Relaxed structures from a DFT study of interstitial Ar in As2Se3 (P21/c)

They can include metastable forms and reference structures, such as a clean host or a free molecule. Learned potentials proposed many of the starting structures, and made any amorphous part.

A periodic cell (ArAs24Se36), relaxed in r2SCAN+rVV10:
61
Lattice="0 9.9959 0 0.1042 0 12.0943 12.9675 0 0.0064" pbc="T T T"
As 8.108 6.766 0.242
As 12.268 6.835 0.258
As 3.873 6.363 0.472
Se 4.388 8.608 1.197
Se 8.683 8.872 1.23
Se 6.358 2.006 1.443
Se 1.891 2.071 1.417
Se 10.589 2.174 1.434
Se 12.788 8.851 1.415
Se 10.758 5.971 1.972
Se 2.057 5.897 2.051
Se 6.726 5.914 2.06
As 5.973 8.043 2.937
As 1.542 8.081 2.953
As 10.227 8.12 2.958
As 4.877 3.01 3.106
As 0.532 3.071 3.174
As 9.193 3.147 3.187
Se 4.288 0.867 4.057
Se 8.652 1 4.141
Se 12.897 0.955 4.18
Se 4.571 7.016 4.663
Se 0.187 7.065 4.707
Se 8.811 7.105 4.686
Se 2.169 3.752 4.829
Se 6.367 3.796 4.837
Se 10.806 3.889 4.84
As 2.774 1.649 5.793
As 7.124 1.764 5.868
As 11.397 1.829 5.902
As 1.675 8.17 6.334
As 5.95 8.2 6.318
As 10.236 8.332 6.266
Se 6.779 6.14 7.234
Se 2.168 6.011 7.271
Se 10.919 6.27 7.284
Se 4.23 2.78 7.414
Se 8.532 3.062 7.4
Se 12.836 2.989 7.517
Se 0.194 9.097 8.031
Se 8.727 9.113 8.016
Se 4.377 8.755 8.107
As 3.977 6.456 8.83
As 8.222 6.957 8.998
As 12.438 7.019 9.007
As 3.042 1.54 9.12
As 7.153 2.009 9.144
As 11.245 2.152 9.176
Se 2.36 3.639 10.058
Se 6.555 4.114 10.174
Se 10.688 4.28 10.187
Se 4.824 1.042 10.746
Se 2.486 6.738 10.712
Se 6.702 7.843 10.71
Se 11.026 8.069 10.709
Se 8.692 1.259 10.875
Se 12.583 1.303 10.947
Ar 2.109 9.658 11.334
As 0.712 3.255 11.801
As 5.056 3.128 11.853
As 9.242 3.342 11.924

A periodic cell (ArAs24Se36, charge +2), relaxed in r2SCAN+rVV10:
61
Lattice="0 9.9959 0 0.1042 0 12.0943 12.9675 0 0.0064" pbc="T T T"
As 8.091 6.708 0.131
As 12.179 6.824 0.114
Se 4.539 8.756 1.207
Se 8.652 8.761 1.224
Se 12.886 8.815 1.207
Se 10.574 1.964 1.424
Se 1.256 4.237 1.366
Se 6.394 1.856 1.503
Ar 2.295 1.139 1.571
Se 6.587 5.791 1.835
Se 10.725 5.857 1.827
Se 2.626 6.052 1.91
As 6.071 7.892 2.897
As 10.19 7.934 2.911
As 1.467 8.08 2.885
As 4.97 2.876 3.194
As 9.221 2.872 3.182
As 0.062 2.573 3.554
Se 4.424 0.764 4.224
Se 8.698 0.813 4.265
Se 0.2 6.858 4.524
Se 12.713 0.449 4.621
Se 4.59 6.931 4.581
Se 8.83 6.851 4.626
Se 1.898 3.536 4.824
Se 11.087 3.596 4.793
Se 6.503 3.736 4.833
As 2.819 1.55 5.872
As 7.136 1.707 5.939
As 1.616 8.091 6.157
As 10.221 8.117 6.196
As 5.979 8.162 6.177
As 11.271 1.583 6.254
Se 2.204 6.054 7.23
Se 6.557 6.093 7.246
Se 4.305 2.831 7.312
Se 10.929 6.093 7.251
Se 8.574 2.966 7.487
Se 12.78 2.856 7.673
Se 4.365 9.047 7.778
Se 0.113 9.023 7.883
Se 8.729 8.977 7.91
As 3.859 6.911 8.777
As 8.127 6.858 8.904
As 12.443 6.953 8.929
As 7.146 1.902 9.204
As 2.985 1.968 9.174
As 11.528 1.951 9.555
Se 2.935 4.203 10.058
Se 6.595 4.012 10.249
Se 10.576 4.073 10.231
Se 2.523 7.885 10.606
Se 6.755 7.929 10.627
Se 10.995 8.066 10.577
Se 4.564 1.046 10.787
Se 8.639 1.083 10.911
As 0.74 4.235 11.068
Se 0.366 1.856 11.166
As 5.096 3.063 11.958
As 9.157 3.171 11.976
As 4.171 6.825 12.019

A periodic cell (ArAs24Se36, charge -2), relaxed in r2SCAN+rVV10 with forces of up to 0.13 eV/Å left:
61
Lattice="0 9.9959 0 0.1042 0 12.0943 12.9675 0 0.0064" pbc="T T T"
As 12.314 6.561 0.097
As 8.103 6.868 0.119
As 3.683 7.106 0.244
Se 0.252 8.459 1.149
Se 4.752 9.112 1.13
Se 8.818 8.877 1.21
Se 1.665 1.776 1.374
Se 10.546 2.055 1.471
Se 6.314 2.271 1.456
Se 1.711 4.896 1.586
Se 6.589 6.024 1.849
Se 10.776 5.833 1.853
As 2.069 7.091 2.153
As 10.418 8.005 2.845
As 6.119 8.168 2.853
As 0.405 2.948 3.155
As 9.159 3.143 3.188
As 5.017 3.306 3.242
Ar 2.309 9.634 3.515
Se 8.557 1.049 4.242
Se 12.562 0.814 4.286
Se 4.766 1.199 4.343
Se 4.632 7.194 4.546
Se 8.963 7.112 4.58
Se 12.98 6.923 4.724
Se 2.057 3.693 4.788
Se 10.727 3.936 4.84
Se 6.641 4.109 4.869
As 2.916 1.751 5.882
As 11.204 1.83 5.925
As 7.089 2.017 5.967
As 1.417 8.118 6.144
As 10.548 8.136 6.162
As 6.029 8.348 6.204
Se 2.281 6.165 7.283
Se 6.666 6.322 7.273
Se 10.781 6.102 7.386
Se 12.784 2.893 7.497
Se 4.105 3.053 7.536
Se 8.524 3.221 7.609
Se 8.886 9.163 7.841
Se 4.451 9.171 7.864
Se 12.947 9.017 7.957
As 3.864 7.043 8.883
As 8.27 7.121 8.92
As 12.421 6.913 8.974
As 2.741 1.928 9.229
As 11.339 1.908 9.18
As 7.08 2.107 9.221
Se 2.093 3.999 10.235
Se 10.831 4.054 10.221
Se 6.416 4.206 10.239
Se 2.445 8.08 10.581
Se 6.831 8.133 10.641
Se 11.021 7.917 10.7
Se 12.871 1.003 10.806
Se 4.377 1.211 10.874
Se 8.573 1.264 10.925
As 0.487 3.081 11.867
As 4.884 3.316 11.924
As 9.291 3.306 11.945

A periodic cell (ArAs24Se36, charge -1, atomic moments summing to 0.6 μB), relaxed in r2SCAN+rVV10 with forces of up to 0.11 eV/Å left:
61
Lattice="0 9.9959 0 0.1042 0 12.0943 12.9675 0 0.0064" pbc="T T T"
As 12.371 6.599 0.093
As 8.098 6.835 0.094
As 3.73 6.864 0.07
Se 4.503 8.893 1.089
Se 0.286 8.487 1.213
Se 8.803 8.864 1.155
Se 1.702 1.873 1.36
Se 10.551 2.057 1.501
Se 6.272 2.201 1.452
Se 1.795 5.052 1.712
Se 10.788 5.869 1.815
Se 6.579 6.012 1.814
As 1.69 7.117 2.746
As 10.359 8.027 2.813
As 6.034 8.148 2.795
As 0.433 2.996 3.151
As 9.143 3.146 3.191
As 4.982 3.236 3.258
Ar 2.277 9.807 3.492
Se 8.53 1.052 4.242
Se 12.477 0.862 4.264
Se 4.813 1.141 4.401
Se 8.91 7.112 4.548
Se 0.166 6.731 4.633
Se 4.659 7.153 4.552
Se 2.08 3.633 4.822
Se 10.674 3.962 4.853
Se 6.589 4.095 4.872
As 2.948 1.7 5.936
As 11.171 1.866 5.944
As 7.098 2.028 5.982
As 1.598 8.072 6.128
As 10.374 8.248 6.162
As 6.069 8.342 6.166
Se 2.388 6.109 7.225
Se 6.736 6.307 7.229
Se 10.886 6.172 7.255
Se 12.757 2.933 7.508
Se 4.121 3.043 7.559
Se 8.521 3.253 7.628
Se 0.13 8.992 7.827
Se 4.483 9.152 7.824
Se 8.901 9.195 7.874
As 12.502 6.91 8.899
As 3.923 7.029 8.868
As 8.281 7.102 8.913
As 11.329 1.93 9.2
As 2.709 1.955 9.249
As 7.077 2.125 9.231
Se 2.052 4.049 10.229
Se 10.809 4.058 10.239
Se 6.401 4.211 10.247
Se 2.471 8.013 10.544
Se 11.147 7.956 10.623
Se 6.837 8.111 10.597
Se 12.884 1.065 10.836
Se 4.316 1.242 10.919
Se 8.559 1.269 10.939
As 0.482 3.158 11.889
As 4.884 3.333 11.947
As 9.285 3.302 11.978

A periodic cell (ArAs24Se36, charge +2), relaxed in r2SCAN+rVV10:
61
Lattice="0 9.9959 0 0.1042 0 12.0943 12.9675 0 0.0064" pbc="T T T"
As 3.776 6.636 0.165
As 8.172 6.772 0.195
As 12.354 6.917 0.224
Se 4.443 8.649 1.24
Se 0.176 8.915 1.233
Se 8.586 8.882 1.253
Se 6.534 1.765 1.425
Se 10.885 2.098 1.415
Ar 2.366 1.551 1.459
Se 12.687 3.698 1.477
Se 2.18 5.834 1.867
Se 6.663 5.788 1.872
Se 10.845 6.169 1.999
As 6.014 7.872 2.908
As 1.677 7.972 2.891
As 10.221 8.275 2.923
As 5.122 2.817 3.093
As 9.032 3.091 3.214
As 0.358 3.508 4.05
Se 8.722 0.878 4.145
Se 4.587 0.737 4.197
Se 12.939 1.158 4.256
Se 4.616 6.876 4.634
Se 0.203 7.035 4.598
Se 6.694 3.738 4.737
Se 2.636 3.752 4.696
Se 8.935 7.148 4.664
Se 10.502 3.885 4.932
As 3.046 1.671 5.831
As 7.191 1.668 5.91
As 11.213 1.754 5.895
As 6.019 8.122 6.217
As 1.69 8.157 6.217
As 10.353 8.305 6.279
Se 2.238 6.09 7.281
Se 6.717 6.094 7.271
Se 11.031 6.242 7.278
Se 12.72 2.933 7.428
Se 4.488 2.83 7.452
Se 8.586 2.926 7.493
Se 4.465 8.954 7.906
Se 0.238 9.095 7.945
Se 8.782 9.062 7.987
As 3.873 6.841 8.908
As 8.25 6.913 8.955
As 12.554 7.025 8.993
As 11.314 1.893 9.126
As 3.124 1.829 9.215
As 7.245 1.814 9.234
Se 10.635 4.077 10.043
Se 2.746 3.973 10.288
Se 6.742 3.954 10.262
Se 0.12 1.416 10.718
Se 2.521 7.88 10.663
Se 6.801 7.864 10.666
Se 11.126 8.12 10.668
Se 4.688 0.974 10.842
Se 8.876 1.098 10.904
As 0.462 3.744 10.996
As 5.227 3.03 11.949
As 9.286 3.262 11.864

A periodic cell (ArAs24Se36, charge +1, atomic moments summing to 0.7 μB), relaxed in r2SCAN+rVV10:
61
Lattice="0 9.9959 0 0.1042 0 12.0943 12.9675 0 0.0064" pbc="T T T"
As 3.859 6.597 0.237
As 12.482 6.716 0.244
As 8.072 6.737 0.299
Ar 11.036 0.609 1.172
Se 0.482 8.678 1.198
Se 4.456 8.684 1.261
Se 8.445 8.839 1.332
Se 6.33 2.108 1.45
Se 10.379 3.495 1.402
Se 1.997 1.908 1.454
Se 2.389 5.698 1.97
Se 6.58 5.809 2
Se 10.983 6.22 2.123
As 1.867 7.836 2.969
As 5.984 7.939 2.992
As 10.097 8.301 3.021
As 0.595 2.934 3.178
As 4.794 2.977 3.157
As 8.923 3.472 3.439
Se 8.638 1.127 4.016
Se 4.278 0.816 4.117
Se 12.875 0.852 4.18
Se 0.298 6.989 4.637
Se 4.602 6.903 4.731
Se 8.88 7.122 4.733
Se 2.117 3.703 4.888
Se 10.8 3.922 4.909
Se 6.236 3.76 4.955
As 7.048 1.67 5.827
As 11.361 1.769 5.844
As 2.783 1.614 5.876
As 1.72 8.145 6.265
As 6.01 8.17 6.296
As 10.348 8.295 6.342
Se 2.277 6.075 7.321
Se 6.776 6.125 7.302
Se 10.982 6.21 7.319
Se 12.84 2.899 7.45
Se 4.222 2.797 7.479
Se 8.42 2.848 7.489
Se 4.489 8.913 8.029
Se 0.209 9.043 7.968
Se 8.836 9.046 8.098
As 3.911 6.769 8.968
As 8.283 6.884 9.029
As 12.574 6.943 8.993
As 2.781 1.793 9.206
As 7.044 1.825 9.235
As 11.459 1.91 9.201
Se 6.265 3.972 10.042
Se 10.931 4.107 10.067
Se 2.268 3.959 10.174
Se 2.54 7.777 10.717
Se 6.794 7.853 10.717
Se 0.164 1.133 10.774
Se 11.2 7.956 10.767
Se 4.323 1.054 10.943
Se 8.671 1.353 11
As 9.036 3.667 11.547
As 0.757 3.147 11.907
As 4.911 3.167 11.908

A periodic cell (ArAs24Se36), relaxed in r2SCAN+rVV10 with forces of up to 0.11 eV/Å left:
61
Lattice="0 9.9959 0 0.1042 0 12.0943 12.9675 0 0.0064" pbc="T T T"
As 3.809 6.687 0.204
As 7.953 6.85 0.245
As 12.456 6.472 0.386
Se 0.249 8.604 1.203
Se 4.37 8.783 1.222
Se 2.022 1.929 1.437
Se 6.293 2.133 1.406
Se 10.52 2.595 1.438
Se 8.286 8.892 1.411
Se 6.458 5.898 1.944
Se 2.406 5.798 1.993
Se 10.688 6.07 2.026
As 1.746 7.925 2.945
As 10.131 8.245 2.903
As 5.901 8.023 2.961
As 0.567 2.97 3.111
As 4.825 3.06 3.134
As 9.082 3.317 3.232
Se 12.864 0.844 4.046
Se 4.31 0.905 4.105
Se 8.584 1.09 4.068
Se 0.245 6.986 4.634
Se 4.491 6.993 4.694
Se 8.873 7.158 4.68
Se 2.066 3.739 4.839
Se 10.812 3.849 4.849
Se 6.337 3.861 4.846
As 11.362 1.7 5.762
As 7.057 1.796 5.835
As 2.808 1.693 5.85
As 5.913 8.266 6.237
As 1.659 8.166 6.261
As 10.342 8.241 6.327
Se 2.394 6.101 7.239
Se 10.873 6.089 7.25
Se 6.652 6.222 7.251
Se 12.824 2.779 7.417
Se 4.225 2.975 7.392
Se 8.476 2.976 7.458
Se 0.131 8.847 8.039
Se 4.412 9.045 7.987
Se 8.83 9.088 8.039
As 12.622 6.603 8.852
As 3.898 6.892 8.961
As 8.149 6.978 8.985
As 2.823 1.934 9.122
As 6.966 2.049 9.146
As 11.58 1.674 9.188
Se 11.01 3.841 10.073
Se 6.319 4.173 10.113
Se 2.263 4.053 10.15
Se 0.465 1.051 10.682
Se 11.158 7.224 10.657
Se 2.424 7.812 10.688
Se 6.702 8.026 10.66
Se 4.356 1.175 10.862
Se 8.436 1.341 10.89
As 9.253 3.448 11.722
As 0.767 3.097 11.848
As 4.915 3.265 11.89
Ar 10.891 9.932 12.005

A periodic cell (ArAs24Se36, charge -2), relaxed in r2SCAN+rVV10:
61
Lattice="0 9.9959 0 0.1042 0 12.0943 12.9675 0 0.0064" pbc="T T T"
As 3.511 6.664 0.088
As 12.521 7.022 0.057
As 7.708 7.238 0.204
Se 4.299 8.694 1.058
Se 0.107 9.039 1.227
Se 8.97 9.069 1.184
Se 6.267 1.809 1.477
Se 10.805 1.983 1.511
Se 1.999 2.134 1.468
Se 5.18 5.388 1.72
Se 1.821 5.962 1.744
Se 11.106 6.047 1.766
As 6.118 7.556 2.175
Ar 8.173 5.217 2.422
As 10.434 8.099 2.834
As 1.649 8.071 2.857
As 4.877 2.852 3.228
As 0.654 3.148 3.231
As 9.268 2.655 3.275
Se 0.076 1.017 4.242
Se 4.268 0.725 4.303
Se 8.714 0.637 4.416
Se 0.243 7.073 4.592
Se 9.05 7.133 4.631
Se 4.347 6.969 4.677
Se 2.313 3.871 4.831
Se 6.452 3.676 4.874
Se 10.708 3.782 4.878
As 2.813 1.78 5.933
As 7.148 1.667 5.997
As 11.526 1.823 5.981
As 5.769 8.195 6.032
As 1.794 8.197 6.134
As 10.437 8.322 6.217
Se 6.595 6.266 7.259
Se 11.002 6.285 7.31
Se 2.166 6.199 7.366
Se 4.258 2.986 7.522
Se 8.505 3.004 7.531
Se 12.878 3.122 7.548
Se 0.195 9.228 7.787
Se 4.348 9.188 7.848
Se 8.808 9.212 7.818
As 8.146 7.143 8.881
As 12.598 7.19 8.94
As 3.718 7.158 8.981
As 2.833 1.973 9.216
As 11.475 2.057 9.243
As 7.156 1.984 9.292
Se 2.251 4.12 10.225
Se 10.847 4.142 10.307
Se 6.646 4.068 10.379
Se 6.688 8.294 10.481
Se 2.272 8.244 10.565
Se 11.125 8.226 10.6
Se 4.374 1.115 10.841
Se 8.804 1.155 10.884
Se 13.029 1.264 10.91
As 0.707 3.334 11.924
As 5.057 3.15 11.988
As 9.397 3.174 12.021

A periodic cell (ArAs24Se36), relaxed in r2SCAN+rVV10 with forces of up to 0.13 eV/Å left:
61
Lattice="0 9.9959 0 0.1042 0 12.0943 12.9675 0 0.0064" pbc="T T T"
As 3.881 6.594 0.234
As 12.413 6.747 0.346
As 8.099 6.783 0.326
Ar 11.021 0.347 0.934
Se 0.567 8.69 1.185
Se 4.457 8.679 1.271
Se 1.985 1.933 1.445
Se 6.313 2.081 1.445
Se 10.486 3.267 1.436
Se 8.324 8.888 1.406
Se 2.409 5.702 1.971
Se 6.582 5.824 2.003
Se 10.819 6.34 2.122
As 1.879 7.839 2.975
As 5.984 7.94 3.015
As 10.087 8.422 3.059
As 0.576 2.97 3.153
As 4.791 2.976 3.153
As 9.004 3.484 3.335
Se 8.641 1.167 4.046
Se 4.269 0.821 4.128
Se 12.84 0.885 4.127
Se 0.281 7.003 4.631
Se 8.9 7.157 4.746
Se 4.593 6.893 4.752
Se 2.11 3.7 4.874
Se 6.227 3.773 4.934
Se 10.822 3.947 4.889
As 7.058 1.702 5.833
As 11.347 1.794 5.821
As 2.77 1.621 5.881
As 1.729 8.137 6.258
As 6.014 8.159 6.301
As 10.342 8.3 6.371
Se 2.294 6.066 7.312
Se 6.767 6.112 7.313
Se 10.994 6.206 7.324
Se 12.825 2.911 7.449
Se 4.209 2.814 7.474
Se 8.439 2.869 7.498
Se 4.49 8.925 8.028
Se 0.231 9.026 7.975
Se 8.827 9.049 8.117
As 3.927 6.777 8.961
As 8.263 6.89 9.047
As 12.594 6.92 9
As 2.774 1.815 9.2
As 7.05 1.834 9.227
As 11.461 1.893 9.199
Se 6.286 3.974 10.07
Se 10.924 4.071 10.101
Se 2.268 3.982 10.17
Se 0.21 1.131 10.742
Se 2.546 7.761 10.717
Se 6.787 7.876 10.722
Se 11.219 7.936 10.744
Se 4.304 1.05 10.938
Se 8.65 1.302 10.972
As 9.1 3.574 11.669
As 0.744 3.151 11.886
As 4.91 3.159 11.904

A periodic cell (ArAs24Se36, charge +2), relaxed in r2SCAN+rVV10 with forces of up to 0.15 eV/Å left:
61
Lattice="0 9.9959 0 0.1042 0 12.0943 12.9675 0 0.0064" pbc="T T T"
As 3.727 6.69 0.113
As 8.04 6.557 0.188
Se 8.936 8.553 1.227
Se 12.776 8.636 1.245
Se 4.354 8.72 1.224
Se 2.032 1.882 1.44
Se 6.309 1.896 1.474
Se 10.647 1.87 1.538
Se 11.093 5.496 1.469
Se 2.134 5.829 1.786
Se 6.441 5.762 1.836
As 10.797 7.652 2.496
As 1.635 7.901 2.871
As 5.888 7.87 2.868
As 4.834 2.881 3.148
As 0.687 2.993 3.152
As 9.372 3.081 3.175
Se 8.29 1.008 4.146
Se 4.286 0.79 4.218
Se 0.125 0.923 4.235
Ar 8.549 6.223 4.475
Se 4.478 6.832 4.556
Se 0.27 6.986 4.616
Se 6.385 3.731 4.821
Se 2.255 3.781 4.816
Se 9.804 9.291 4.75
Se 10.899 3.877 4.857
As 2.801 1.728 5.92
As 11.642 1.899 5.958
As 6.855 1.803 6.119
As 5.896 8.028 6.189
As 1.815 8.169 6.153
Se 10.656 6.885 6.996
Se 2.344 6.084 7.222
As 10.273 9.242 7.187
Se 6.41 6.011 7.379
Se 4.263 2.936 7.503
Se 8.463 2.891 7.548
Se 12.965 3.141 7.568
Se 4.411 9.005 7.878
Se 0.439 9.081 7.925
Se 8.052 9.162 8.105
As 12.447 6.96 8.627
As 3.832 6.9 8.938
As 7.99 6.929 8.985
As 2.88 1.875 9.23
As 11.519 2.029 9.221
As 7.134 1.895 9.364
Se 2.311 3.996 10.236
Se 10.866 4.081 10.301
Se 6.623 4.031 10.367
Se 11.179 7.887 10.497
Se 2.414 7.97 10.653
Se 6.649 7.812 10.828
Se 4.441 1.082 10.894
Se 8.793 1.061 10.917
Se 13.027 1.151 10.897
As 0.787 3.167 11.945
As 12.659 6.59 11.93
As 5.017 3.141 11.979
As 9.343 3.106 11.995

A periodic cell (ArAs24Se36), relaxed in r2SCAN+rVV10 with forces of up to 0.12 eV/Å left:
61
Lattice="0 9.9959 0 0.1042 0 12.0943 12.9675 0 0.0064" pbc="T T T"
As 7.974 6.706 0.22
As 3.738 6.871 0.205
As 12.385 6.668 0.304
Se 8.735 8.732 1.24
Se 12.898 8.81 1.239
Se 4.387 8.931 1.236
Se 10.664 1.946 1.409
Se 6.415 2.063 1.37
Se 2.089 2.193 1.353
Se 6.42 5.977 1.949
Se 2.222 6.073 1.944
Se 10.876 5.827 2.025
As 5.94 8.138 2.919
As 1.638 8.236 2.863
As 10.226 7.955 2.971
As 9.212 2.937 3.113
As 5.016 3.111 3.1
As 0.77 3.211 3.13
Se 8.48 0.821 4.044
Se 0.292 1.015 4.018
Se 4.425 0.996 4.122
Se 2.539 3.979 4.641
Se 8.759 6.929 4.632
Se 4.502 7.21 4.665
Se 0.298 7.328 4.665
Se 10.764 3.577 4.841
Se 6.58 3.837 4.819
As 11.42 1.38 5.599
As 7.111 1.733 5.842
As 2.951 1.958 5.824
As 10.166 8.074 6.299
As 6.009 8.335 6.252
As 1.59 8.414 6.426
Ar 0.157 4.779 6.548
Se 6.531 6.244 7.306
Se 2.591 6.401 7.271
Se 8.651 2.796 7.446
Se 10.423 6.005 7.442
Se 12.868 1.893 7.462
Se 4.347 3.141 7.461
Se 8.692 9.075 7.989
Se 4.621 9.301 8.011
Se 12.825 8.739 8.118
As 12.236 6.587 9.008
As 8.087 6.978 9.028
As 3.993 7.189 9.023
As 2.919 2.09 9.147
As 7.147 1.926 9.171
As 11.402 1.478 9.337
Se 10.941 3.757 10.066
Se 2.19 4.178 10.1
Se 6.694 4.094 10.153
Se 2.429 8.066 10.688
Se 11.01 7.734 10.754
Se 6.713 8.039 10.772
Se 0.256 1.064 10.888
Se 8.605 1.092 10.914
Se 4.415 1.317 10.876
As 0.704 3.243 11.793
As 9.391 3.152 11.859
As 5.144 3.358 11.893

A periodic cell (ArAs24Se36, charge -1, atomic moments summing to 0.5 μB), relaxed in r2SCAN+rVV10 with forces of up to 0.11 eV/Å left:
61
Lattice="0 9.9959 0 0.1042 0 12.0943 12.9675 0 0.0064" pbc="T T T"
As 3.69 6.587 0.039
As 12.273 6.727 0.072
As 7.984 6.819 0.081
Se 0.158 8.639 1.198
Se 4.239 8.625 1.152
Se 8.641 8.868 1.157
Se 1.757 1.998 1.341
Se 6.394 2.011 1.494
Se 10.624 2.061 1.473
Se 2.101 5.454 1.572
Se 6.517 5.854 1.826
Se 10.735 5.924 1.796
As 1.587 7.421 2.775
As 5.865 7.958 2.823
As 10.221 8.072 2.794
As 0.507 2.978 3.213
As 9.149 3.12 3.155
As 5.118 3.123 3.26
Ar 2.449 0.053 3.506
Se 12.574 0.959 4.212
Se 8.631 1.015 4.26
Se 8.808 7.141 4.544
Se 5.031 0.991 4.622
Se 0.092 6.736 4.573
Se 4.53 6.985 4.595
Se 2.238 3.604 4.796
Se 6.705 4.028 4.804
Se 10.676 3.98 4.816
As 11.213 1.931 5.939
As 3.108 1.687 5.998
As 7.203 1.949 6.033
As 1.554 8.071 6.09
As 5.927 8.27 6.172
As 10.212 8.369 6.151
Se 2.241 6.077 7.2
Se 10.805 6.289 7.216
Se 6.592 6.193 7.29
Se 12.809 3.019 7.469
Se 4.237 3.067 7.619
Se 8.65 3.299 7.626
Se 0.13 9.045 7.807
Se 4.349 9.043 7.843
Se 8.649 9.204 7.793
As 3.832 6.887 8.842
As 8.114 7.036 8.917
As 12.415 6.985 8.867
As 11.36 2.037 9.167
As 7.218 2.151 9.203
As 2.836 1.976 9.308
Se 2.172 4.08 10.25
Se 10.859 4.148 10.248
Se 6.524 4.188 10.311
Se 2.418 7.876 10.577
Se 6.678 8.048 10.609
Se 11.063 8.055 10.593
Se 12.907 1.161 10.826
Se 4.426 1.185 10.941
Se 8.713 1.257 10.88
As 0.516 3.231 11.861
As 5.066 3.224 12.031
As 9.341 3.287 11.964

A periodic cell (ArAs24Se36, charge +1, atomic moments summing to 0.6 μB), relaxed in r2SCAN+rVV10 with forces of up to 0.13 eV/Å left:
61
Lattice="0 9.9959 0 0.1042 0 12.0943 12.9675 0 0.0064" pbc="T T T"
As 8.131 6.663 0.149
As 3.823 6.76 0.111
As 12.375 6.915 0.214
Se 4.691 8.726 1.143
Se 8.718 8.715 1.231
Ar 2.431 1.01 1.319
Se 12.711 9.006 1.312
Se 10.561 2.049 1.373
Se 1.485 4.028 1.376
Se 6.36 1.882 1.469
Se 6.645 5.735 1.858
Se 10.881 5.865 1.857
Se 2.293 6.328 1.971
As 6.108 7.853 2.885
As 10.249 7.919 2.943
As 1.347 8.458 3.007
As 4.921 2.878 3.168
As 9.251 2.947 3.169
As 0.155 2.465 3.454
Se 4.359 0.758 4.174
Se 8.724 0.879 4.239
Se 4.569 6.947 4.549
Se 11.224 3.65 4.645
Se 0.24 6.975 4.571
Se 12.759 0.433 4.74
Se 8.887 6.807 4.654
Se 1.91 3.532 4.761
Se 6.447 3.736 4.819
As 2.804 1.56 5.856
As 7.114 1.704 5.907
As 11.279 1.72 6.216
As 1.644 8.149 6.219
As 5.979 8.133 6.166
As 10.293 8.094 6.203
Se 2.25 6.08 7.233
Se 4.251 2.855 7.326
Se 6.556 6.084 7.253
Se 10.999 6.066 7.259
Se 8.514 2.982 7.459
Se 12.797 2.913 7.673
Se 4.414 9.035 7.816
Se 8.779 8.93 7.911
Se 0.141 8.98 7.977
As 8.169 6.824 8.901
As 3.863 6.926 8.851
As 12.521 6.871 8.969
As 2.923 1.927 9.154
As 7.095 1.878 9.176
As 11.441 1.943 9.451
Se 2.73 4.156 10.023
Se 6.548 4.001 10.205
Se 10.52 4.065 10.161
Se 6.802 7.845 10.636
Se 2.497 7.946 10.629
Se 11.074 7.968 10.625
Se 4.572 1.044 10.723
Se 8.598 1.073 10.9
Se 0.206 1.685 11.119
As 0.634 4.058 11.289
As 5.051 3.069 11.911
As 9.111 3.188 11.916
